Calculated properties

We ran HSE03 on intermetallic Co₂NiAl (space group #123) (-3% uniaxial strain parallel to [110]) and found that its calculated band-gap energy is 0.00 eV.
We ran hybrid DFT (HSE06) on Sc3C2 (space group C2/m) and found that its calculated band-gap energy is 0.00 eV.
In the lab, In0.5Ga0.5N (alloy, wurtzite, P63mc) shows a band gap of 1.75 eV (film, 295 K, optical absorption). When indium gallium nitride (InGaN₂) (space group #115) is calculated with hybrid DFT (HSE06), the calculated band-gap energy is 1.38 eV.
We ran hybrid DFT (HSE06) on zinc titanium nitride (ZnTiN₂) (space group #122) (+1.5% (001) biaxial strain) and found that its calculated band-gap energy is 2.84 eV.
When Pb₃GeS₄ (space group #38) (fixed Pb₃SnS₄ cell) is calculated with hybrid DFT (HSE06), the calculated band-gap energy is 1.67 eV.
When Cu₂HgSiSeS₃ (space group #8) is calculated with DFT (r2SCAN), the calculated band-gap energy is 0.59 eV.
When Pt2Mo-type MoNi₂ (-4.5% (001) biaxial strain, out-of-plane dimension fixed) is calculated with hybrid DFT (HSE06), the calculated band-gap energy is 0.00 eV.
In experiments on unstrained SrRuO3 (phase not stated), the band gap is 0 eV (metallic, no gap). We ran DFT (r2SCAN) on strontium ruthenium oxide (SrRuO₃) (space group #140) (uniaxially strained by +2% along [001], zero transverse strain) and found that its calculated band-gap energy is 0.00 eV.
We ran DFT (r2SCAN) on TaRhCoZn (space group I-4m2) (at 5 GPa) and found that its calculated band-gap energy is 0.00 eV.
We ran HISS on molybdenum ruthenium silicide (MoRuSi) (space group #107) and found that its calculated band-gap energy is 0.00 eV.
Measurements on unstrained Mg2SiO4 (forsterite, Pnma) find a band gap of 8.7 eV (300 K, normal-incidence specular reflectance). We ran r2SCAN+D3(BJ) on Mg₂SiO₄ (space group #227) (-3.6% (001) biaxial strain) and found that its calculated band-gap energy is 6.48 eV.
We ran HSE03 on Hf2TiRuN4 (space group P2/m) and found that its calculated band-gap energy is 0.00 eV.